Calculated properties

Ca3O4Zn (space group Pmm2)
functional: DFT (PBEsol)
computed band gap: 1.81 eV

NiRu3Al3 (space group Cm)
functional: DFT-LDA
near-Fermi-level density of states (DOS, window half-width ≈ 0.2 eV): 0.691 states/eV per atom

AgRu (space group Pmmn)
functional: DFT (PBEsol)
near-Fermi-level density of states (DOS, window half-width ≈ 0.4 eV): 0.985 states/eV per atom
ΔE vs. P-6m2 order: -101.7 meV atom⁻¹

Cu5In3O4 (space group Pm)
functional: DFT (PBE)
cell volume per atom: 16.8 Å³/atom

Cu3KO2 (space group R-3m), at 2.5 GPa
functional: PET-OMAD-S (machine-learned potential)
cell volume per atom: 15.7 Å³/atom

FeNiB2 (space group P21/m), +1.6% uniaxial strain along [001]
functional: PET-OMat-S (machine-learned potential)
cell volume per atom: 8.0 Å³/atom

fcc Pd
functional: optB88-vdW
incompressibility: 171 GPa
observed: bulk modulus = 180.8 GPa (298 K, isothermal)

Al2GaP3 (space group P3m1), -2.4% biaxial strain in the (0001) plane, other dimensions held
functional: PET-OMat-S+D3(BJ) (machine-learned potential)
elastic strain energy: 16.46 meV atom⁻¹
direction-averaged in-plane stress σ_ip (positive for tension): -5.677 GPa

CuIn (space group P3m1)
functional: DFT (PBE)
formation energy: 0.20 eV/atom

AuCu2 (space group P-3m1)
functional: DFT (PBEsol)
wavenumber of the lowest-lying optical phonon at the Brillouin zone centre (negative if imaginary): 73.67 cm⁻¹

TaCrN2 (space group P3m1)
functional: PET-OMat-S (machine-learned potential)
elastic stiffness c44: 31.72 GPa
ν_H: 0.398
isotropic aggregate V_P: 5.338 km/s
transverse elastic wave velocity in the polycrystal: 2.196 km/s
elastic Debye temperature θ_D: 323.5 K

HfSi8Ti2Zr (space group Cm)
functional: DFT (PBE)
minimum first-shell distance around Zr: 2.688 Å
longest Zr–neighbour distance in the first coordination sphere: 3.015 Å

AuPd (space group R-3m)
functional: DFT (PBE)
cell volume per atom: 16.7 Å³/atom

LaLuO3 (space group P3m1), +1.5% uniaxial strain along [11-20]
functional: DFT (PBEsol)
strain averaged over the two transverse directions: -0.642 %

PbHgS2 (space group R3m)
functional: SCAN
remark: doubtful: it includes the strain energy of another functional's geometry
formation energy: -0.25 eV/atom

AuBe5-type Ni5Zr (space group F-43m), +2.4% biaxial strain in the (111) plane
functional: DFT (PBE)
near-Fermi-level density of states (DOS, window half-width ≈ 0.2 eV): 1.198 states/eV per atom
electron spin polarization in an energy window around E_F: -26.85 %
maximum local spin moment: 0.300 μB
elastic strain energy: 13.54 meV atom⁻¹
direction-averaged in-plane stress σ_ip (positive for tension): 7.024 GPa

TaNbV (space group Imma), -2.25% biaxial strain in the (001) plane
functional: DFT (PBE)
elastic strain energy: 15.13 meV atom⁻¹
direction-averaged in-plane stress σ_ip (positive for tension): -6.344 GPa

Cs3IBr2 (space group P-6m2)
functional: GW (G0W0 from PBE)
computed band gap: 5.98 eV

antifluorite K2Se
functional: DFT (PBE)
cell volume per atom: 38.7 Å³/atom
observed: volume = 37.69 Å³/atom (diffraction)

Ga3NO3 (space group R-3m)
functional: DFT (PBE)
cell volume per atom: 10.7 Å³/atom

MoReS4, two-dimensional crystal, +1% uniaxial strain in its plane, at right angles to a shortest lattice vector
functional: MS2
computed band gap: 0.00 eV

CuAu-ordered AsGa2P, -4.5% biaxial strain in the (001) plane
functional: DFT (PBEsol)
cell volume per atom: 20.2 Å³/atom

Cu3SbS3 (space group R3c)
functional: DFT (PBEsol)
density ρ: 5.398 g/cc
mean nearest-neighbour distance: 2.265 Å
lattice constant a: 10.41 Å
cell parameter along the c axis: 8.038 Å
mean distance d_avg of the 3 nearest atoms from the Cu site: 2.241 Å
observed: Cu3SbS3 (skinnerite, P21/c): density = 5.1 g/cm³ (calculated from X-ray cell)

Al2GaN5Sc2 (space group Imm2)
functional: DFT (PBE)
remark: doubtful: it includes the strain energy of another functional's geometry
formation energy: -1.22 eV/atom

AgAl6Cu5 (space group Pmmm)
functional: r2SCAN meta-GGA
remark: doubtful: the k-mesh, or the interpolation on it, may be too coarse
lattice constant a: 2.710 Å
cell length b: 6.409 Å
cell parameter along the c axis: 9.437 Å

cristobalite-type AsBO4 (space group I-4)
functional: DFT (PBEsol)
VRH shear modulus G: 40.68 GPa
polycrystalline Young's modulus (Hill): 96.77 GPa
elastic stiffness c11: 113.3 GPa
elastic stiffness c12: -11.97 GPa
elastic stiffness c13: 44.18 GPa

GeO4Zr (space group Cmmm)
functional: DFT (PBE)
incompressibility: 194 GPa
observed: GeO4Zr (I41/a): bulk modulus = 238 GPa

PbLi2Sn (space group Fm-3m), +4.5% shear strain between [110] and [001]
functional: DFT (PBE)
elastic strain energy: 2.930 meV atom⁻¹
σ_shear: 1.085 GPa

CrHgO3 (space group P4/mbm)
functional: PBE+U
formation energy: -1.32 eV/atom

Cd4S3Se3Zn2 (space group P3m1)
functional: DFT (PBE)
formation energy: -0.64 eV/atom

AlCCrTi (space group P3m1), -3% uniaxial strain along [0001]
functional: SevenNet-0 (machine-learned potential)
elastic strain energy: 6.251 meV atom⁻¹
σ (uniaxial, tension positive): -5.152 GPa

AlIn2Sb3 (space group I-4m2)
functional: DFT (PBE)
cell volume per atom: 34.7 Å³/atom